Computed values

We ran optB88-vdW on neutral antisite Zr on the Hf sublattice in Hf1 Se2 Te2 Zr1 (P-3m1, no. 164) (calculated in a cell of 24 atoms) and found that its DOS near EF (about ±0.4 eV) is 0.253 states/eV per atom. We ran r²SCAN on fcc Ti and found that its DOS near EF (about ±0.4 eV) is 1.551 states/eV per atom, its free-carrier plasma energy averaged over all directions is 5.656 eV and its ρ × λ (directional average) is 5.915 10⁻¹⁶ Ω m². Experimentally, Ti (P63/mmc) has a plasma energy of 2.52 eV (Drude fit by eye to infrared optical constants).